Computed values

| Crystal | Symmetry | Functional | Result | observed |
|---|---|---|---|---|
| rhombohedral Mg₄PtAg₂ | No. 166 | r²SCAN | DOS at the Fermi level 0.36 per eV per atom | - |
| cubic TiNiAuAl | No. 216 | r²SCAN | distance between the nearest nickel and aluminum atoms 2.66 Å; distance between the nearest titanium and gold atoms 2.66 Å; distance between the nearest titanium and nickel atoms 2.66 Å | - |
| orthorhombic HgTe | No. 62 | r²SCAN+rVV10 | average volume per atom 33.0 Å³/atom | HgTe (F-43m): volume 33.50 Å³/atom (diffraction) |
| cubic WNi₄Ru | No. 216 | r²SCAN | reflectance (λ = 450 nm) 64 %; reflectance (λ = 550 nm) 67 %; reflectance (λ = 633 nm) 67 %; reflectance (λ = 650 nm) 67 % | - |